First-principles data

- rock-salt SY (space group Fm-3m), constrained to the ErS lattice: MACE-MPA-0 (machine-learned potential) (remark: without LO-TO splitting) highest phonon wavenumber at q = 0 (without LO–TO splitting) 265 1/cm
- Sb2Se2Te, sheet, -1.5% biaxial strain in its plane: LDA (remark: without LO-TO splitting) highest phonon wavenumber at q = 0 (without LO–TO splitting) 208 1/cm
- Al2NP (space group R3m), +1.2% (0001) biaxial strain: vdW-DF-cx (remark: without LO-TO splitting) highest phonon wavenumber at q = 0 (without LO–TO splitting) 631 1/cm
- CdMoO6Te (space group P-42_1m), +1% (001) biaxial strain: PET-MAD-S 1.6+D3(BJ) (machine-learned potential) (remark: without LO-TO splitting) highest phonon wavenumber at q = 0 (without LO–TO splitting) 938 1/cm
- Ba2SnTiO6 (space group Fm-3m), +2% biaxial strain in the (001) plane, other dimensions held: PBE (remark: without LO-TO splitting) highest phonon wavenumber at q = 0 (without LO–TO splitting) 672 1/cm
- CuTi (space group R-3m): EAM (force field) (remark: doubtful: it relaxed to a cell whose proportions differ from the given one's by over 8%; without LO-TO splitting) highest phonon wavenumber at q = 0 (without LO–TO splitting) 284 1/cm
- CuK5Se3 (space group P-62m): PBEsol (remark: without LO-TO splitting) highest phonon wavenumber at q = 0 (without LO–TO splitting) 196 1/cm
- Na2Li2OS (space group R-3m): MACE-MPA-0 (machine-learned potential) (remark: without LO-TO splitting) highest phonon wavenumber at q = 0 (without LO–TO splitting) 400 1/cm
- cinnabar-type HgTe: PBEsol (remark: without LO-TO splitting) highest phonon wavenumber at q = 0 (without LO–TO splitting) 165 1/cm [observed: HgTe (zinc blende, F-43m): highest zone-centre phonon = 116 cm⁻¹ (film, 1.5 K, resonant Raman scattering)]
- Te2W, two-dimensional crystal, +1.6% in-plane uniaxial strain perpendicular to the shortest lattice vector: PBE (remark: without LO-TO splitting) highest phonon wavenumber at q = 0 (without LO–TO splitting) 235 1/cm
- CuO6Pb2W (space group I4/m): PET-OMat-S (machine-learned potential) (remark: without LO-TO splitting) highest phonon wavenumber at q = 0 (without LO–TO splitting) 797 1/cm
- CdZnO2 (space group R3m), +3% uniaxial strain along [0001]: PBE (remark: without LO-TO splitting) highest phonon wavenumber at q = 0 (without LO–TO splitting) 502 1/cm
- TiNiSi4 (space group R-3m): MACE-MPA-0 (machine-learned potential) (remark: without LO-TO splitting) highest phonon wavenumber at q = 0 (without LO–TO splitting) 367 1/cm
- L10 AuCu (space group P4/mmm): PBEsol (remark: without LO-TO splitting) highest phonon wavenumber at q = 0 (without LO–TO splitting) 215 1/cm
- tetragonal BaTiO3 (space group P4mm), -1.5% biaxial strain in the (100) plane: rigid-ion Morse (force field) (remark: doubtful; without LO-TO splitting) highest phonon wavenumber at q = 0 (without LO–TO splitting) 662 1/cm [observed: unstrained BaTiO3 (P4mm): highest zone-centre phonon = 515 cm⁻¹ (single crystal, Raman)]
- ordered AlP0.8As0.2 (space group I-4), -2% (001) biaxial strain: PBEsol (remark: without LO-TO splitting) highest phonon wavenumber at q = 0 (without LO–TO splitting) 445 1/cm
- L10 PdZn (space group P4/mmm), -2% uniaxial strain parallel to [100]: PW91 (remark: without LO-TO splitting) highest phonon wavenumber at q = 0 (without LO–TO splitting) 181 1/cm
- ordered In0.5Al0.5N (space group R-3m): r2SCAN (remark: without LO-TO splitting) highest phonon wavenumber at q = 0 (without LO–TO splitting) 703 1/cm
- Ti2W3Cu (space group C2): PET-OMAD-S (machine-learned potential) (remark: without LO-TO splitting) highest phonon wavenumber at q = 0 (without LO–TO splitting) 291 1/cm
- Al2As2InN (space group I-4m2): PET-OMat-S (machine-learned potential) (remark: without LO-TO splitting) highest phonon wavenumber at q = 0 (without LO–TO splitting) 434 1/cm
- Al4SSeTe2 (space group P3m1): SevenNet-l3i5+D3(BJ) (machine-learned potential) (remark: without LO-TO splitting) highest phonon wavenumber at q = 0 (without LO–TO splitting) 493 1/cm
- LiGaTaP3 (space group Ama2): PET-MAD-S 1.6 (machine-learned potential) (remark: without LO-TO splitting) highest phonon wavenumber at q = 0 (without LO–TO splitting) 480 1/cm
- B3InO6 (space group C2), constrained to the BiB3O6 lattice: MACE-MPA-0 (machine-learned potential) (remark: without LO-TO splitting) highest phonon wavenumber at q = 0 (without LO–TO splitting) 1315 1/cm
- O4ScTa (space group Pmn2_1): SevenNet-l3i5 (machine-learned potential) (remark: without LO-TO splitting) highest phonon wavenumber at q = 0 (without LO–TO splitting) 954 1/cm